Simulation summary

At the DFT (r2SCAN) level, Cu2AgAsTe4 [I-42m] shows a volume of 28.0 Å³ per atom.

At the PET-MAD-S 1.6 (machine-learned potential) level, Al3RhLa3Ge2 [P-62m] shows a formation energy of -0.87 eV per atom.

At the DFT (r2SCAN) level, NiIrW2 [Pmm2] shows a formation energy of -0.10 eV per atom.

At the SevenNet-l3i5 (machine-learned potential) level, Mn3Ir3CrV [P-6m2] (+2% strain along [11-20], no Poisson relaxation) shows a lowest optical phonon at the zone centre (negative if imaginary) of -70.40 cm⁻¹.

According to DFT (r2SCAN), AuLaGe [P-6m2] has a volume of 24.1 Å³ per atom. In the lab, AuLaGe (P63mc) shows a volume of 23.45 Å³/atom (diffraction).

According to rVV10, CoAsS4 [C2/m] has a formation energy of -0.31 eV per atom.

At the vdW-DF3-opt2 level, Pt2TiS3Se3 [P3m1] shows a volume of 19.8 Å³ per atom.

According to DFT (LDA), PtIrCaSi2 [I-4m2] (remark: without LO-TO splitting) has a highest zone-center phonon of 500 cm⁻¹.

According to DFT (r2SCAN), TaCu3Zn2 [P4/mmm] has a lattice constant a of 2.822 Å, a lattice constant c of 9.965 Å, a density of 10.51 g/cm³ and a mean distance to the nearest neighbour of 2.560 Å.

At the DFT (LDA) level, AlIrMnTa [F-43m] shows a volume of 13.6 Å³ per atom.

According to DFT (LDA), Al2GeS [I-42d] has a lowest optical phonon at the zone centre (negative if imaginary) of 92.65 cm⁻¹.

At the DFT-PBEsol level, InPS [P2_1/m] shows a bulk modulus of 67 GPa.